DFT results

MgO (Fm-3m), (001) surface, 12.7 Å film / PBE+D3(BJ) / ionization potential 5.2 eV [experiment: MgO (Fm-3m): ionisation energy 9.1 eV (UPS)]
(110)-oriented β-O$_7$Si$_2$Y$_2$ surface, t$_{film}$ = 5.4 Å / HSE06@PBE / ionization potential 7.5 eV
ScSbSeTe2 (R3m), sheet, 2 layers / optB88-vdW (remark: doubtful) / ionization potential 5.9 eV
(100)-oriented Ge$_2$Si surface (I$\bar{4}$m2, no. 119), 8.0-Å-thick slab passivated with hydrogen / vdW-DF2 / ionization potential 4.9 eV
(010)-oriented HfO$_4$Zr surface (Pc, no. 7), t$_{film}$ = 10.5 Å / PBEsol / ionization potential 7.2 eV
(111)-oriented vacancy-ordered double perovskite Cl$_6$Cs$_2$Sn surface (Fm$\bar{3}$m, no. 225), t$_{film}$ = 17.9 Å / PBEsol / ionization potential 6.8 eV
AlGa5As6 (Cm), (010) surface, 6.1 Å film / PBE / ionization potential 5.1 eV
(10$\bar{1}$0)-oriented hexagonal CdTe surface, t$_{film}$ = 16.2 Å / PBEsol / ionization potential 5.4 eV [experiment: CdTe (F-43m): ionisation energy 5.8 eV]
GaInSe$_2$ (Pm, no. 6), isolated sheet, thickness of 2 layers / HSE06@PBE / ionization potential 5.9 eV
CaCd2Sb2 (P-3m1), (10-11) surface, 14.2 Å film / PBE+D3(BJ) / ionization potential 4.3 eV
(001)-oriented orthorhombic SbZn surface, t$_{film}$ = 12.1 Å / HSE06@PBE / ionization potential 4.8 eV
(110)-oriented zincblende AlAs surface (F$\bar{4}$3m, no. 216), t$_{film}$ = 8.1 Å / LDA / ionization potential 5.6 eV [experiment: AlAs (F-43m): ionisation energy 6 eV]
HfPtS$_4$ (P2/m, no. 10), isolated sheet, thickness of 2 layers / rev-vdW-DF2 (remark: doubtful: the cells may differ in a second way, such as a distortion that only some of them made, so their differences needn't come from the stated change) / ionization potential 6.3 eV
α-GeSe, isolated sheet, thickness of 2 layers / rSCAN / ionization potential 4.7 eV [experiment: GeSe (orthorhombic (GeS-type, Pnma)): ionisation energy 5.47 eV (photoemission)]
orthorhombic tridymite (SiO2) (C2221), (110) surface, 4.4 Å film / PBE+D3(BJ) / ionization potential 8.4 eV [experiment: SiO2 (amorphous): ionisation energy 9.4 eV]
(001)-oriented O$_2$Ti surface (Pnma, no. 62), t$_{film}$ = 13.5 Å / r2SCAN / ionization potential 6.9 eV [experiment: O2Ti (P42/mnm): ionisation energy 7.36 eV (single crystal, (001) face, photoelectron spectroscopy)]
(010)-oriented BC$_5$Li surface (Amm2, no. 38), t$_{film}$ = 11.5 Å / RPBE / ionization potential 5.1 eV
(0001)-oriented O$_2$Sn surface (P3$_2$21, no. 154), t$_{film}$ = 8.5 Å / HSE06@PBE / ionization potential 8.9 eV [experiment: O2Sn (rutile, P42/mnm): ionisation energy 8.5 eV]
S$_3$SeW$_2$ (Cm, no. 8), isolated sheet, number of layers: 1 / PBE+D3(BJ) (remark: doubtful) / ionization potential 5.7 eV
4H-Ge (P63/mmc), (0001) surface, 6.7 Å film, hydrogen-capped / PBEsol / ionization potential 4.5 eV
(001)-oriented GeO$_4$Si surface (P2$_1$/c, no. 14), t$_{film}$ = 9.4 Å / PBEsol+D3 / ionization potential 7.1 eV
(11$\bar{2}$0)-oriented NaSbTe$_2$ surface (R$\bar{3}$m, no. 166), t$_{film}$ = 4.4 Å / LDA / ionization potential 4.6 eV
I-Cu2WS4 (I-42m), sheet, 1 layer / rev-vdW-DF2 / ionization potential 5.8 eV
Na5LiC6 (Imm2), (010) surface, 6.1 Å film / HSE06@PBE / ionization potential 5.6 eV